{"compound": "Fe2CoNi", "space_group": "P3m1, No. 156", "method": "GGA-PBE", "net magnetic moment μ [μ_B/atom]": 1.8}
{"compound": "fluorite CdF2", "space_group": "Fm-3m, No. 225", "system": "+2% biaxial strain in the (111) plane, other dimensions held", "method": "GGA-PBE", "frequency of the lowest Γ-point optical mode (negative values denote imaginary frequencies) [cm^-1]": 167.3, "average electronic part of the relative permittivity": 2.832, "directionally averaged long-wavelength refractive index": 1.683, "ne − no": 0.003, "lab value": "unstrained CdF2 (Fm-3m): electronic permittivity 2.4, refractive index 1.562 (at 589 nm)"}
{"compound": "Bi2S3", "space_group": "R-3m, No. 166", "method": "PBE+D3(BJ)", "bulk modulus K [GPa]": 38, "lab value": "Bi2S3 (Pnma): bulk modulus 36.6 GPa (pressure-volume equation of state)"}
{"compound": "ordered Zr0.75Hf0.25O2", "space_group": "P-4m2, No. 115", "method": "GGA-PBEsol", "ρ_calc [g/cm3]": 7.285, "mean nearest-neighbour distance [Å]": 2.072, "lattice parameter a [Å]": 3.578, "c-axis length [Å]": 10.33, "mean bond length between the Hf site and its 4 nearest neighbours [Å]": 2.064}
{"compound": "greenockite (CdS)", "system": "+1.5% biaxial strain in the (0001) plane, other dimensions held", "method": "SevenNet-0 (machine-learned potential)", "strain energy [meV atom⁻¹]": 4.014, "half-trace of the in-plane stress tensor (compression negative) [GPa]": 1.560}
{"compound": "WHfO4", "space_group": "Cmmm, No. 65", "system": "on the lattice of WTiO4", "method": "GGA-PBE", "N(E) within ~0.2 eV of EF [states/eV per atom]": 0.546}
{"compound": "L21 NbRu2Al", "system": "at 1.5 GPa", "method": "r²SCAN", "theoretical band-gap energy [eV]": 0.0}
{"compound": "Ti2AlCu", "space_group": "P4/mmm, No. 123", "method": "PET-OMat-S (machine-learned potential)", "stiffness matrix element C44 [GPa]": 83.18, "νH": 0.316, "speed of sound (longitudinal, polycrystalline) [km s⁻¹]": 5.958, "shear sound speed (polycrystalline) [km s⁻¹]": 3.089, "θD from elastic constants [K]": 415.0}